Computed values

[r²SCAN+rVV10] Be1 Cl4 Ra1 (#88): atomic volume = 26.4 Å³ per atom
[derived from HSE06 and from r²SCAN's bands fitted to HSE06's (with spin-orbit coupling)] LiCuIn2S4 (I-4): calculated SOC-corrected band gap = 2.06 eV
[vdW-DF-cx] Te6 Tl1 Y2 (#139): theoretical density = 6.86 g/cm3, energy above the convex hull of competing phases = 30 meV/atom, electronic DOS g(EF) = 0.18 per eV per atom
[r²SCAN+rVV10] As2 Cu3 K3 (#166): atomic volume = 23.8 Å³ per atom
[r²SCAN+rVV10, averaged at 300 K] NaIn2Cl3 (Cmmm): direction-averaged hole mass = 0.24 m_0
[DFT-PBEsol] Bi1 O8 Sm1 V2 (#119) (remark: without LO-TO splitting): ω_max(Γ) = 877 1/cm
[DFT (r2SCAN)] CuI (P4/nmm): ε∞ (r2SCAN) = 5.34; vs experiment: CuI (F-43m): electronic permittivity 4.84
[DFT (r2SCAN)] magnesium telluride (#216): theoretical density = 3.73 g/cm3, energy above the convex hull of competing phases = -524 meV/atom, atomisation energy per atom = 3.05 eV per atom; vs experiment: MgTe (phase not stated): cohesive energy 571 kJ/mol (heats of formation); MgTe (wurtzite, P63mc): density 3.85 g/cm³
[G0W0 with spin-orbit coupling] Na1 O1 Sb1 Sr2 (#63): calculated Eg = 2.20 eV
[DFT (r2SCAN)] Ge1 H3 Rh1 Y2 (#38): formation energy = -0.72 eV per atom
[linear response in PBEsol] lutetium monosilicide (#63): electron-phonon mass enhancement parameter λ = 0.26
[DFT (r2SCAN)] ordered K₀.₅Na₀.₅AsH₂ (#140): ε∞ (r2SCAN) = 3.80
[DFT (r2SCAN)] B2 ScCu (Pm-3m): theoretical density = 5.32 g/cm3, energy above the convex hull of competing phases = -36 meV/atom, atomisation energy per atom = 4.23 eV per atom, electronic DOS g(EF) = 0.62 per eV per atom
[r²SCAN+rVV10, for the best-conducting or the mean polarisation] Se1 Te2 Th1 (#63) (remark: above a zero of ε1 at 2.68 eV that is too damped to count): lowest plasmon resonance energy (max-conductivity or avg. polarization) = 17.06 eV
[DFT (r2SCAN)] Al7 Li1 (#225): absorption length at 30.4 nm (TDDFT) = 578.9 nm, absorption length at 58.4 nm (TDDFT) = 308.6 nm, reflectivity at 30.4 nm (TDDFT) = 0.12 %, reflectivity at 58.4 nm (TDDFT) = 2.9 %
[DFT (r2SCAN)] ScNbRhH2 (P4/nmm): atomic volume = 11.4 Å³ per atom